First-principles data

When Rh2CuSi (P4/mmm) is calculated with r2SCAN, the Rh 4d PDOS at EF (states/eV/Rh atom) is 0.53, the Cu 3d PDOS at EF (states/eV/Cu atom) is 0.20 and the Si 3p PDOS at EF (states/eV/Si atom) is 0.099.
We ran r²SCAN shifted to the HSE06 gap on Y(HSO4)3·H2O (P-1) and found that its n(589 nm) at 27° from the b axis is 1.56, its n(589 nm) at 44° from the a axis is 1.58 and its principal index of refraction at λ = 589 nm with vibration direction 21° from c is 1.60.
We ran r²SCAN+rVV10 on BI₃ (P6₃/m) and found that its 2p orbital population per B atom (occupied states) is 2.3, its 5p orbital population per I atom (occupied states) is 5.0 and its mean energy of the filled iodine 5p states measured from the valence band edge is -1.64 eV.
When Ni₇Pt₄Ge (Cm) is calculated with r2SCAN, the germanium electric field gradient (Vzz) is 6.34 ×10²¹ V/m², the asymmetry parameter η of the Ge EFG tensor is 0.52, the magnitude of CQ(Ge) is 30.0 MHz and the highest ν_NQR(Ge) is 4.90 MHz.
We ran r2SCAN on Zn₂SnO₄ (Cmmm) and found that its energy separation between the two highest valence bands is 0.59 eV.
When AgCrMo₂O₈ (P3̄m1) is calculated with r²SCAN+U, the 2p orbital population per O atom (occupied states) is 4.8 and the mean energy of the filled oxygen 2p states measured from the valence band edge is -3.20 eV.
When Sc₅GeO₅ (C2/m) is calculated with r2SCAN, the unscreened Drude plasma energy is 2.54 eV, the minimum unscreened plasma energy over polarizations is 1.61 eV, the energy of the lowest plasmon mode is 1.27 eV, the transparency window width above the plasmon energy is 0.03 eV, the solar energy absorption of an opaque layer is 73 % and the daylight transmittance of a 10 nm film is 68 %.
When FeNi₂ (I4/mmm) is calculated with r2SCAN, the minimum Ni–Ni interatomic distance is 2.47 Å and the Fe–Ni nearest-neighbor distance is 2.50 Å.
We ran r²SCAN+U on Co₆OF₁₁ (Cm) and found that its 3d orbital population per Co atom (occupied states) is 7.1, its mean energy of the filled cobalt 3d states measured from the valence band edge is -2.63 eV, its 2p orbital population per O atom (occupied states) is 5.0, its mean energy of the filled oxygen 2p states measured from the valence band edge is -2.71 eV, its 2p orbital population per F atom (occupied states) is 5.7 and its mean energy of the filled fluorine 2p states measured from the valence band edge is -4.42 eV.
We ran r2SCAN on Sr₂PdCu₃Sn₄ (P4̄m2) and found that its 5p orbital population per Sn atom (occupied states) is 3.2 and its occupied Sn 5p band centre relative to EF is -2.67 eV.
We ran r²SCAN+U+rVV10 on FrFe₂Cl₈ (C2/m) and found that its calculated energy band gap is 0.00 eV.
We ran r²SCAN+rVV10 on LiLa₂Te₄ (P2₁/m) and found that its (ρλ)_max (worst transport axis) is 512 ×10⁻¹⁶ Ω m².
When β′-Ni₂TiAl is calculated with r2SCAN (remark: metallic, and in good metals electrons carry most of the heat), the electronic part of the thermal conductivity at 300 K derived from the electrical resistivity via the W–F law is 17 W m-1 K-1, the bulk modulus divided by modulus of rigidity is 2.54, the longitudinal speed of sound is 6.58 km/s, the transverse sound velocity is 3.34 km/s, the vm is 3.75 km/s, the θ_Debye is 481 K and the minimum lattice contribution to the thermal conductivity is 1.4 W m-1 K-1. Experimentally, Ni2TiAl (Fm-3m) has a Debye temperature of 411 K (calorimetric, low-temperature specific heat).
When NaTaS₂ (P6₃/mmc) is calculated with r2SCAN, the hull distance is 0.0 meV per atom, the atomisation energy per atom is 5.11 eV per atom, the theoretical density is 6.30 g cm⁻³ and the formation energy E_f calculated with spin–orbit coupling (SOC) is -1.365 eV per atom.
We ran r2SCAN on SrCaPd₄In₂ (P6̄m2) and found that its average Bader volume of Sr is 19.8 Å³, its average Bader volume of Ca is 13.7 Å³, its average Bader volume of Pd is 24.4 Å³ and its average Bader volume of In is 22.9 Å³.
When InGaTe (P3m1) is calculated with r²SCAN+rVV10, the spectral reflectance R(λ) at 450 nm is 73 %, the spectral reflectance R(λ) at 550 nm is 68 %, the spectral reflectance R(λ) at 633 nm is 73 % and the spectral reflectance R(λ) at 650 nm is 72 %.
When MnGeTeO₆ (P312) is calculated with r²SCAN+U, the magnitude of CQ(Ge) is 9.82 MHz, the highest ν_NQR(Ge) is 1.64 MHz, the tellurium electric field gradient (Vzz) is 4.36 ×10²¹ V/m², the asymmetry parameter η of the Te EFG tensor is 0.00, the oxygen electric field gradient (Vzz) is -11.2 ×10²¹ V/m² and the asymmetry parameter η of the O EFG tensor is 0.75.
When K₂BaOsO₅ (Immm) is calculated with r²SCAN shifted to the HSE06 gap, the long-wavelength refractive index is 2.27, the ε_inf is 5.14, the refractive index at 589 nm is 2.81, the long-wavelength birefringence is 0.357, the Δn at 589 nm is 1.428 and the E_onset (direct absorption, α = 1/μm) is 1.52 eV.
When Zr₃TaGa₂ (Fmm2) is calculated with r2SCAN, the minimum Ga–Ga interatomic distance is 2.66 Å, the Ta–Ga nearest-neighbor distance is 2.80 Å and the Zr–Ga nearest-neighbor distance is 2.82 Å.
When RbGdMgSe₃ (Cmcm) is calculated with r²SCAN+rVV10, the ΔE to next VB (same spin) is 0.00 eV.
When NiRuIn₂ (P4/mmm) is calculated with r2SCAN, the nickel electric field gradient (Vzz) is 0.90 ×10²¹ V/m², the asymmetry parameter η of the Ni EFG tensor is 0.00, the magnitude of CQ(Ni) is 3.54 MHz, the highest ν_NQR(Ni) is 1.77 MHz, the ruthenium electric field gradient (Vzz) is 0.23 ×10²¹ V/m² and the asymmetry parameter η of the Ru EFG tensor is 0.00.
When Na₂BaMnCl₈ (P2/m) is calculated with r²SCAN+U+rVV10, the ΔE to next VB (same spin) is 0.15 eV.
When CaMo2Ge2C (P4/mmm) is calculated with r2SCAN, the ε2^inter(3 eV) is 14 and the ε2^inter(5 eV) is 8.5.
When V₃CSe₃ (P2₁/m) is calculated with r2SCAN, the maximum spin moment within an atomic sphere is 1.22 μ_B.